| compound | symmetry | system | theory | remark | ΔEf [eV atom⁻¹] | measured |
|---|---|---|---|---|---|---|
| Si11GeN16 | P1 | - | r²SCAN | doubtful | -1.23 | - |
| Mg5STe4 | R3m | - | PBE | - | -0.94 | - |
| trigonal SnCSi | P3m1 | - | PET-OMAD-S (machine-learned potential) | - | 0.96 | - |
| B2 ZrRu | - | - | PBEsol | - | -0.64 | formation enthalpy -137 kJ/mol, or -0.712 eV/atom (calorimetry) |
| AgNi3Al4 | P4/mmm | - | PBEsol | - | -0.53 | - |
| cubic antimony tetroxide (SbO2) | Fm-3m | - | PW91 | - | -0.93 | Sb2O4 (phase not stated): formation enthalpy -908 kJ/mol (298 K) |
| MoReS3Se | P3m1 | - | rev-vdW-DF2 | doubtful: it includes the strain energy of another functional's geometry | -0.68 | - |
| tetragonal Ni2PtCo9 | P4/mmm | - | PBEsol | - | 0.00 | - |
| hexagonal ordered Mg0.75Zn0.25S | P-6m2 | - | MACE-MPA-0 (machine-learned potential) | - | -1.20 | - |
| orthorhombic TaZrSi | Pnma | - | AM05 | - | -0.81 | - |
| tetragonal Pb3Sr2BaO9 | P4/mmm | - | r²SCAN | - | -1.87 | - |
| orthorhombic Ti2SnSr3O9 | Cmmm | - | MACE-MPA-0 (machine-learned potential) | - | -2.97 | - |
| hexagonal zinc selenide | - | - | PBE+D3(BJ) | - | -0.65 | ZnSe (F-43m): formation enthalpy -163 kJ/mol, or -0.8447 eV/atom (298 K) |
| orthorhombic TaScPb2S6 | Pmma | - | PBE | - | -0.94 | - |
| hexagonal ordered ScGa0.5Al0.5O3 | P-6m2 | - | r²SCAN | doubtful: it includes the strain energy of another functional's geometry | -3.30 | - |
| rocksalt mercury selenide | - | - | PBEsol | - | -0.11 | HgSe (α, F-43m): formation enthalpy -60 kJ/mol (298.15 K, third-law evaluation, gas flow vapour pressure) |
| tetragonal PdRuMn6N2 | P4/mmm | - | SevenNet-l3i5 (machine-learned potential) | - | -0.21 | - |
| monoclinic Al2GaGdO6 | Cm | - | PBEsol | - | -2.82 | - |
| trigonal ordered Ge0.25Si0.75O2 | P312 | P312 site ordering, fraction of unlike pairs = 50% | PBEsol | - | -2.46 | - |
| trigonal ordered MoSe0.5Te1.5 | P3m1 | - | r²SCAN | doubtful: it includes the strain energy of another functional's geometry | -0.39 | - |
| monoclinic Sn3HfS7Se | Pm | - | LDA | doubtful: it includes the strain energy of another functional's geometry | -0.74 | - |
| tetragonal ordered Cs0.5Rb0.5Au | P4/mmm | - | PET-OMat-S (machine-learned potential) | - | -0.32 | - |
| orthorhombic TiSi3O8 | Immm | - | r²SCAN | - | -2.95 | - |
| trigonal CrCoTa | P3m1 | - | SCAN | doubtful: it includes the strain energy of another functional's geometry | 0.20 | - |